DFT results

| Formula | Symmetry | System | Functional | Remark | Calculated energy gap [eV] | experiment |
|---|---|---|---|---|---|---|
| Sn2SiSe6 | #148 | on the lattice of Sn2GeSe6 | HSE06+D3(BJ) | - | 1.10 | - |
| chalcopyrite CdSnAs2 | I-42d | +3% uniaxial strain along [110], other dimensions held | r2SCAN | doubtful: the gap is so narrow that the bands may be crossed or inverted | 0.05 | unstrained CdSnAs2 (chalcopyrite, I-42d): band gap = 0.26 eV (298 K) |
| Sr2HgO2Cl2 | #12 | +0.5% biaxial strain in the (001) plane | AM05 | - | 3.42 | - |
| VSe | #194 | +1% uniaxial strain along [0001] | PBEsol+DMFT | not the ground state | 0.66 | - |
| CdZn5STe5 | #8 | - | HSE06 | - | 1.69 | - |
| BaIr2P2 | #139 | on the lattice of BaIr2As2 | WC | - | 0.00 | - |
| Pb2SeTe | #129 | +2.4% biaxial strain in the (001) plane | HSE06 | - | 0.96 | unstrained PbSe0.5Te0.5 (alloy, Fm-3m): band gap = 0.3 eV (300 K, optical gap) |
| BaPbTe2 | #166 | - | DD-r²SCANH | - | 2.43 | - |